Simulation summary

According to LDA, w-AlN:(Hf,C) with Hf substituting 4.17% of cations and C substituting 4.17% of anions (relaxed lattice parameters and positions (zero stress), one Al46Hf2C2N46 SQS, no configurational averaging) (remark: not checked against measurements) has a lattice parameter a of 3.124 Å and a unit-cell dimension along the c axis of 4.926 Å.
At the r²SCAN level, zinc blende GaN co-doped with 8.33% Mg and 4.17% Nb on the cation sites (relaxed lattice parameters and positions (zero stress), one Ga42Mg4Nb2N48 SQS, no configurational averaging) (remark: not checked against measurements) shows a lattice parameter a of 4.532 Å.
At the r²SCAN level, YCuAs2 in P4/nmm shows a lattice parameter a of 3.884 Å and a length of lattice vector c of 9.920 Å. Experiment gives it a = 3.888, c = 9.881 Å (293 K, diffraction).
At the r2SCAN+rVV10 level, Ti-doped polar orthorhombic Hf0.5Zr0.5O2 (Pca2₁) with Ti on 6.25% of cation sites (relaxed lattice parameters and positions (zero stress), one Hf15Zr15Ti2O64 SQS, no configurational averaging) (remark: not checked against measurements) shows a lattice parameter a of 5.243 Å, a b-axis length of 5.019 Å and a unit-cell dimension along the c axis of 5.049 Å.
According to r2SCAN+rVV10, layered hexagonal (held flat) GaN with Zn on 16.7% of the cation sites and Hf on 16.7% of the cation sites (stress-free, one quasi-random Ga32Zn8Hf8N48 cell) (remark: not checked against measurements) has a lattice parameter a of 3.391 Å and a unit-cell dimension along the c axis of 4.676 Å.
According to PBEsol, B1-phase AlN with Dy occupying 16.7% of cation sites (relaxed lattice parameters and positions (zero stress), one Al40Dy8N48 SQS, no configurational averaging) (remark: not checked against measurements) has a lattice parameter a of 4.239 Å.
According to PBEsol, CrB-type nickel monoboride (a < c < b) has a lattice parameter a of 2.892 Å, a b-axis length of 7.304 Å and a length of lattice vector c of 2.969 Å. Experiment gives it a = 2.925, b = 7.396, c = 2.966 Å (diffraction, on the paper's own axes).
At the LDA level, Sc/Ta-substituted SrTiO3 in the perovskite structure (1 Ti-site Sc and 1 Ti-site Ta per 8 f.u.) (lowest-energy config. found, stress = 0, SG Cm, pseudocubic a ≤ b ≤ c) (remark: not checked against measurements; functionals give different space groups) shows a lattice parameter a of 3.881 Å, a cell length b of 3.890 Å, a length of lattice vector c of 3.890 Å, a formula-unit volume of 58.72 Å^3, an average cation–anion–cation bond angle between linked octahedra of 167.6 deg and a largest absolute difference between a cell angle and 90° of 0.3 deg.
At the LDA level, rutile TiO2 with 2 Al for Ti and 1 O vacancy in 8 formula units (lowest arrangement found, (001) film at -1% biaxial strain, space group Cm, the ideal rutile cell's axes a ≤ b) (remark: not checked against measurements) shows a lattice parameter a of 4.459 Å, a cell length b of 4.459 Å, a length of lattice vector c of 2.948 Å, a formula-unit volume of 29.30 Å^3 and a largest absolute difference between a cell angle and 90° of 1.7 deg.
According to r²SCAN, wurtzite-type Al0.75Sc0.25N with lanthanum substituted on 8.33% of the cation sites ((0001) film, in-plane biaxial strain -2%, a single quasi-random Al32Sc12La4N48 configuration) (remark: not checked against measurements) has a lattice parameter a of 3.230 Å and a unit-cell dimension along the c axis of 5.205 Å.
At the r2SCAN+rVV10 level, polar orthorhombic (Pca21) Hf0.5Zr0.5O2 with Al on 12.5% of the cation sites and F on 6.25% of the anion sites (relaxed lattice parameters and positions (zero stress), one Hf14Zr14Al4O60F4 SQS, no configurational averaging) (remark: not checked against measurements; a more distorted form of the stress-free polar phase is lower) shows a lattice parameter a of 5.269 Å, a b-axis length of 4.990 Å and a unit-cell dimension along the c axis of 5.055 Å.
According to r²SCAN, orthorhombic B2CaRh2 in Fddd (lattice parameters a < b < c) has a lattice parameter a of 5.934 Å, a b-axis length of 9.219 Å and a length of lattice vector c of 10.501 Å. Experimentally, it has a = 5.832, b = 9.24, c = 10.606 Å (diffraction, on the paper's own axes).
At the r²SCAN level, hexagonal Ti (titanium) in P6_3/mmc shows a lattice parameter a of 2.939 Å and a length of lattice vector c of 4.644 Å.
According to r2SCAN+rVV10, Ce-doped polar orthorhombic ZrO2 (Pca2₁) with Ce on 6.25% of cation sites ((001) film, in-plane biaxial strain -3%, a single quasi-random Zr30Ce2O64 configuration) (remark: not checked against measurements) has a lattice parameter a of 5.130 Å, a b-axis length of 4.935 Å and a unit-cell dimension along the c axis of 5.221 Å.
According to PBEsol, HfO2 (polar orthorhombic, Pca2_1) co-doped with Al on 3.12% and Gd on 3.12% of cation sites, with charge-compensating vacancies on 1.56% of the O sublattice (relaxed lattice parameters and positions (zero stress), one Hf30AlGdO63 SQS, no configurational averaging) (remark: not checked against measurements) has a lattice parameter a of 5.237 Å, a b-axis length of 5.029 Å and a unit-cell dimension along the c axis of 5.062 Å.
According to r²SCAN, hexagonal Ag2K in P6_3/mmc has a lattice parameter a of 5.810 Å and a length of lattice vector c of 9.885 Å.
At the LDA level, sphalerite-type GaN with Dy occupying 25% of the cation sublattice (relaxed lattice parameters and positions (zero stress), one Ga36Dy12N48 SQS, no configurational averaging) (remark: not checked against measurements) shows a lattice parameter a of 4.634 Å.
At the PBEsol level, nonpolar layered hexagonal Al0.67Sc0.33N with its layers held flat and calcium substituting for 2.08% of the cations and oxygen for 2.08% of the anions (relaxed lattice parameters and positions (zero stress), one Al31Sc16CaN47O SQS, no configurational averaging) (remark: not checked against measurements) shows a lattice parameter a of 3.446 Å and a unit-cell dimension along the c axis of 4.285 Å.
According to PBEsol, wurtzite-type AlN containing Zr at 12.5% of cation sites and charge-balancing cation vacancies at 4.17% of cation sites (relaxed lattice parameters and positions (zero stress), one Al40Zr6N48 SQS, no configurational averaging) (remark: not checked against measurements) has a lattice parameter a of 3.192 Å and a unit-cell dimension along the c axis of 4.961 Å.
According to PBEsol, rock-salt ScAs in Fm-3m has a lattice parameter a of 5.410 Å. In experiments on ScAs (Fm-3m), a = 5.49 Å (rock-salt).
According to LDA, zinc blende AlN with B on 12.5% of the cation sites and Y on 12.5% of the cation sites (stress-free, one quasi-random Al36B6Y6N48 cell) (remark: not checked against measurements) has a lattice parameter a of 4.376 Å.
At the PBEsol level, B2 AgMg in Pm-3m shows a lattice parameter a of 3.283 Å. As measured, AgMg (Pm-3m) has a = 3.31 Å (β, cP2).
At the PBEsol level, polar orthorhombic (Pca21) HfO2 with Yb on 12.5% of the cation sites and compensating vacancies on 3.12% of the O sites (stress-free, one quasi-random Hf28Yb4O62 cell) (remark: not checked against measurements) shows a lattice parameter a of 5.231 Å, a b-axis length of 5.048 Å and a unit-cell dimension along the c axis of 5.095 Å.
At the PBEsol level, rutile-structured TiO2 ((001) film with in-plane lattice parameters fixed to those of SnO2, I-4 symmetry, ideal rutile axes ordered a ≤ b) (remark: not checked against measurements) shows a lattice parameter a of 4.769 Å, a cell length b of 4.769 Å, a length of lattice vector c of 2.891 Å and a formula-unit volume of 32.87 Å^3.
According to PBEsol, polar orthorhombic (Pca21) ZrO2 with In on 6.25% of the cation sites and compensating vacancies on 1.56% of the O sites ((001) film at -2% biaxial strain, one quasi-random Zr30In2O63 cell) (remark: not checked against measurements) has a lattice parameter a of 5.152 Å, a b-axis length of 4.959 Å and a unit-cell dimension along the c axis of 5.160 Å.
At the PBEsol level, Ca and Si co-doped wurtzite AlN (4.17% and 4.17% of cation sites, respectively) (relaxed lattice parameters and positions (zero stress), one Al44Ca2Si2N48 SQS, no configurational averaging) (remark: not checked against measurements) shows a lattice parameter a of 3.131 Å and a unit-cell dimension along the c axis of 5.008 Å.
According to r2SCAN+rVV10, a rocksalt MgO/CaO (110) superlattice (alternating layers 1 and 1 cation planes thick, unstressed, P4/mmm structure, pseudocubic setting with a ≤ b) (remark: not checked against measurements) has a lattice parameter a of 4.541 Å, a cell length b of 4.541 Å, a length of lattice vector c of 4.534 Å and a formula-unit volume of 23.38 Å^3.
At the RPBE level, orthorhombic Ir3Li in Imm2 (a < c < b) shows a lattice parameter a of 2.707 Å, a b-axis length of 8.808 Å and a length of lattice vector c of 4.728 Å. In experiments on it, a = 2.673, b = 8.695, c = 4.67 Å (diffraction, on the paper's own axes).
At the PBEsol level, zinc blende GaN with Zn on 12.5% of the cation sites and Mo on 4.17% of the cation sites (stress-free, one quasi-random Ga40Zn6Mo2N48 cell) (remark: not checked against measurements) shows a lattice parameter a of 4.523 Å.
At the HSE06 level, polar orthorhombic (Pca21) ZrO2 with Pb on 6.25% of the cation sites and compensating vacancies on 3.12% of the O sites (relaxed lattice parameters and positions (zero stress), one Zr30Pb2O62 SQS, no configurational averaging) (remark: not checked against measurements) shows a lattice parameter a of 5.303 Å, a b-axis length of 5.052 Å and a unit-cell dimension along the c axis of 5.122 Å.
According to PBEsol, cubic CdLi2Sn in Fm-3m (remark: the lattice has imaginary phonons at 295 K in one or more functionals) has a lattice parameter a of 6.611 Å.
At the r²SCAN level, Pd2Si in P-62m shows a lattice parameter a of 6.472 Å and a length of lattice vector c of 3.501 Å. In experiments on Pd2Si (P-62m), a = 6.5 Å (Fe2P type).